Calculated properties

Within the Hubbard-I limit (on PBEsol, with multiplets scaled to measurement), CsRbS4SmY in Pmma is found to have a f-ion valence in the Hubbard-I approximation of 3 and a Hubbard-I charge-transfer energy Δ_CT (filled bands → f shell) of 2.7 eV.

Within the Hubbard-I limit (on PBEsol, with multiplets scaled to measurement), GdSiS3 in P21/c is found to have a f-ion valence in the Hubbard-I approximation of 3 and a Hubbard-I charge-transfer energy Δ_CT (filled bands → f shell) of 5.5 eV.